Calculated properties

CsMnBr4 (R-3, rhombohedral), transition: Curie | r2SCAN linear response | Curie-Weiss temperature from linear response 398 K | linear-response magnon bandwidth W 103 meV | spin-wave stiffness D from linear response 247 meV Å²
La2Be2TiO7 (P21) | r2SCAN | mean atomic volume 12.6 A^3/atom
layered LiNbO2, (11-20) face, against: water | r2SCAN | semilocal ionization energy 3.29 eV | χ (semilocal DFT) 1.43 eV
Co5Ni4Be11 (P4/mmm, tetragonal) | r2SCAN | net magnetization 0.00 Bohr magnetons per atom
Ni(OH)2 (Pmn21) | r2SCAN+U+rVV10 | mean atomic volume 7.3 A^3/atom [lab value: Ni(OH)2 (P-3m1): volume = 7.80 Å³/atom (293 K, diffraction)]
K3AuGe4 (Pmmn, orthorhombic) | r2SCAN | formation energy -0.32 eV/atom
B2 FeCo | r2SCAN | elastic shear modulus 119 GPa | elastic modulus (E) 297 GPa
MgFe2As2 (P2/c, monoclinic) | r2SCAN | noncollinear (NCL) energy gain ΔE vs. the lowest collinear (CL) state 0.0 meV per magnetic atom | energy gain of noncollinear order at fixed geometry 0.0 meV per magnetic atom | energy gain of noncoplanar order over the lowest coplanar or collinear state 0.0 meV per magnetic atom | stabilisation energy of the lowest-energy order found (collinear or non-collinear) with respect to the candidate's own magnetic order 0.0 meV per magnetic atom | resultant moment per magnetic site with spin orientations relaxed 0.00 μ_B | net magnetization after relaxing the spin orientations 0.00 T
Rb2NiP2 (I4/m, tetragonal) | r2SCAN (remark: the magnetic order is undecided) | maximum local magnetic moment 0.25 μ_B | μ0M 0.00 T | FM stabilisation energy against the most favourable competing order -1 meV per magnetic atom
CsP3O8 (P1, triclinic) | r2SCAN | clamped-ion permittivity ε∞ computed with the r2SCAN functional 2.31
Cs3Cu3P2 (R-3m, rhombohedral) | r2SCAN | D_calc 4.68 g/cc | ΔE vs. competing phases -37 meV/atom | cohesive energy 2.95 eV/atom
LiFeSe2 (I-42d) | r2SCAN | net magnetization 0.00 Bohr magnetons per atom
Li2Mn3Te4 (I-42m) | r2SCAN+rVV10 (remark: the magnetic order is undecided) | maximum local magnetic moment 4.29 μ_B | FM stabilisation energy against the most favourable competing order -249.7 meV per magnetic atom
LiAlC (F-43m, cubic) | r2SCAN+rVV10 | calculated minimum direct band gap 3.85 eV
Th3P4-type Nd3Se4 | r2SCAN+rVV10 | formation energy -2.18 eV/atom
Rb3AuHg2Pb2 (C2/m, monoclinic) | r2SCAN+rVV10 | D_calc 7.42 g/cc | ΔE vs. competing phases 49 meV/atom | cohesive energy 2.01 eV/atom
SmRuAsO (P4/nmm, tetragonal) | r2SCAN | D_calc 8.34 g/cc | ΔE vs. competing phases -87 meV/atom | density of states at the Fermi level 0.24 per eV per atom
CoVF8 (C2/c, monoclinic) | r2SCAN+U | formation energy -2.52 eV/atom
PtZnGa (Pnma) | r2SCAN | D_calc 11.99 g/cc | ΔE vs. competing phases 18 meV/atom | cohesive energy 3.88 eV/atom | density of states at the Fermi level 0.23 per eV per atom
Nb4C3 (R-3m, rhombohedral) | r2SCAN | bulk modulus B0 268 GPa
Pd3BrCl5 (Cm, monoclinic) | HSE06 | calculated E_gap 2.12 eV
K2As4O7 (C2) | PBEsol | mean atomic volume 18.8 A^3/atom
La2ThC2 (P-3m1, trigonal) | r2SCAN+rVV10 | formation energy -0.32 eV/atom
V2H (P42/nnm) | r2SCAN | formation energy -0.15 eV/atom
KMnO2 (Pmc21) | r2SCAN+U+rVV10 | net magnetization 0.00 Bohr magnetons per atom
Sc5In3 (R-3m, rhombohedral) | r2SCAN | net magnetization 0.00 Bohr magnetons per atom
CaSnF6 (R-3) | r2SCAN0 | calculated E_gap 9.66 eV
B2 LuAu (Pm-3m, cubic), element: H | r2SCAN | avg. E_bind of H inserted into the host -0.02 eV
NaGaSe2 (I-42d, tetragonal), spin polarisation off | PBE | mean atomic volume 27.6 A^3/atom
FeO (Pnma, orthorhombic), double counting: following, kelvin: 600 | PBEsol+DMFT at 600 K | magnetic-ion PDOS normalized to the total DOS at the poorer DMFT gap edge (0 when the gap is absent or determined by a wide band) 0.0 %
Lu3O3(BO3) (P6_3/m, hexagonal) | PBE | D_calc 7.50 g/cc | cohesive energy 6.95 eV/atom
Li2Ni3F8 (Pmna) | r2SCAN+U | D_calc 3.95 g/cc | ΔE vs. competing phases 92 meV/atom